DFT results

tetragonal Pb4AgAu (P4/mmm, #123) / HSE06 hybrid DFT / cell volume per atom: 28.4 A^3/atom
CaTi2Ir2 (I4/mmm) / WC / N(E) within ~0.2 eV of EF: 0.834 states/eV per atom
rhombohedral Zr2CO (R3m, #160), on the lattice of Ti2CO / r2SCAN meta-GGA / N(E) within ~0.2 eV of EF: 0.139 states/eV per atom / direction-averaged Drude plasma frequency: 3.471 eV / ωp (basal plane): 3.746 eV / ωp ∥ c: 2.841 eV / ρ × λ (directional average): 23.70 10⁻¹⁶ Ω m² / (ρλ)_ab: 20.65 10⁻¹⁶ Ω m²
TiNb2Si2C5 (P3m1) / GGA-PBEsol / lowest ω_opt(Γ) (< 0 if imaginary): 44.68 cm^-1
rhombohedral BiTaNa2O6 (R3, #146), +0.8% biaxial strain in the (0001) plane / HSE06 hybrid DFT / calculated bandgap energy: 2.65 eV
C49 HfGe2, +0.75% biaxial strain in the (001) plane / HSE06 hybrid DFT / cell volume per atom: 18.0 A^3/atom; vs experiment: unstrained HfGe2 (Cmcm): volume 18.03 Å³/atom (diffraction)
3R-AlCuO2, +1% biaxial strain in the (10-10) plane / r2SCAN+rVV10 / energy relative to the unstrained structure: 3.062 meV per atom / average of the two in-plane principal stresses (tension taken as positive): 4.904 GPa
orthorhombic LaSeCl (Pmmn, #59) / SevenNet-l3i5+D3(BJ) (machine-learned potential) (remark: doubtful: it relaxed to a cell whose proportions differ from the given one's by over 8%) / Voigt–Reuss–Hill shear modulus: 9.99 GPa / modulus of elasticity (Hill average): 28.09 GPa / ν_VRH: 0.406
Na4OI2 (I4/mmm) / PET-OMAD-S (machine-learned potential) / direction-averaged lattice contribution to the thermal conductivity at 300 K: 1.123 W m-1 K-1 / κL perpendicular to c at 300 K: 1.323 W m-1 K-1 / lattice thermal conductivity in the c direction at 300 K: 0.723 W m-1 K-1 / mean phonon thermal conductivity κph at 300 K, excluding phonon-isotope scattering: 1.124 W m-1 K-1
tetragonal Mo2LaSi2C (P4/mmm, #123) / PET-OMAD-S (machine-learned potential) / cell volume per atom: 16.0 A^3/atom
orthorhombic CaAu (Cmcm, #63) / r2SCAN+D4 (remark: doubtful) / ⟨vF⟩: 5.424 10⁵ m/s
rhombohedral CuLaO3, +2.4% uniaxial strain along [0001], other dimensions held / PBEsol+DMFT / largest long-lived d-shell local moment in the paramagnetic state: 0.109 μ_B / maximum instantaneous local moment of a d shell: 0.940 μ_B / quasiparticle mass enhancement 1/Z: 1.326
orthorhombic SnSi5 (Imm2, #44) / r2SCAN meta-GGA (remark: doubtful) / electron band mass: 0.26 m0
tetragonal ZrSc4 (I4/m, #87) / rev-vdW-DF2 / formation energy from the elements: 0.02 eV per atom
tetragonal ZnIrBa2N (P4/mmm, #123), +2% uniaxial strain along [110], other dimensions held / HISS / N(E) within ~0.2 eV of EF: 0.429 states/eV per atom / energy relative to the unstrained structure: 1.906 meV per atom / uniaxial stress (tension positive): 1.232 GPa
rock-salt TiN (Fm-3m) / HSE06 hybrid DFT / cell volume per atom: 9.3 A^3/atom; vs experiment: volume 9.49 Å³/atom (diffraction)
Cr4In (I4/m) / DFT-LDA (remark: doubtful: it includes the strain energy of another functional's geometry) / formation energy from the elements: 0.28 eV per atom
orthorhombic Al2Cu3Co (Cmmm, #65) / GGA-PBEsol / formation energy from the elements: -0.20 eV per atom
monoclinic ZrBaSi2O7 (C2, #5) / r2SCAN+D3(BJ) (remark: doubtful) / direction-averaged hole mass mh (harmonic mean): 2.027 m0
FePtF6 (R-3) / r2SCAN meta-GGA / density: 5.933 g cm⁻³ / lattice parameter c: 13.90 Å
cubic GaCdRhIr (F-43m, #216) / RPA@r2SCAN / formation energy from the elements: -0.26 eV per atom
orthorhombic ZnMg4S2Se3 (Imm2, #44) / GGA-PBEsol / formation energy from the elements: -1.17 eV per atom
monoclinic BiLuO4 (P2/c, #13) / PET-OMat-S+D3(BJ) (machine-learned potential) / cell volume per atom: 12.7 A^3/atom
rhombohedral PtPdBr6 (R-3, #148) / SOGGA / cell volume per atom: 23.8 A^3/atom
tetragonal AlCoTi (I4mm, #107) / EAM (force field) (remark: doubtful: it relaxed to a cell whose proportions differ from the given one's by over 8%; without LO-TO splitting) / highest phonon wavenumber at q = 0 (without LO–TO splitting): 276 cm^-1
SrMgPtGe2 (I-4m2), +1.5% biaxial strain in the (001) plane / PET-MAD-S 1.6 (machine-learned potential) (remark: without LO-TO splitting) / highest phonon wavenumber at q = 0 (without LO–TO splitting): 282 cm^-1
Ca2In4S5O3 (Cm) / r2SCAN meta-GGA / average distance from O to its 4 nearest neighbors: 2.281 Å / average distance from S to its 4 nearest neighbors: 2.643 Å
cubic Pt4ScY3Sb4 (P-43m, #215) / DFT-LDA / B0: 121 GPa
trigonal WVSi2C4 (P3m1, #156), on the lattice of NbWSi2C4 / GGA-PBEsol / lowest ω_opt(Γ) (< 0 if imaginary): 91.67 cm^-1
orthorhombic Zn3Ba2 (Immm, #71), on the lattice of Ca2Zn3 / GGA-PBEsol / calculated bandgap energy: 0.00 eV
NbV3Au3 (P6mm) / PET-OMat-S (machine-learned potential) (remark: not the ground state; doubtful: the cell and its end members may not have kept one structure) / mixing enthalpy with respect to P6/mmm Nb4Au3 and P6/mmm V4Au3: 37.38 meV per atom
monoclinic ScYLi2Se3S (Pm, #6) / GGA-PBEsol / polycrystalline longitudinal sound velocity: 4.611 km/s / transverse elastic wave velocity in the polycrystal: 2.706 km/s / elastic-constant Debye temperature TD: 326.8 K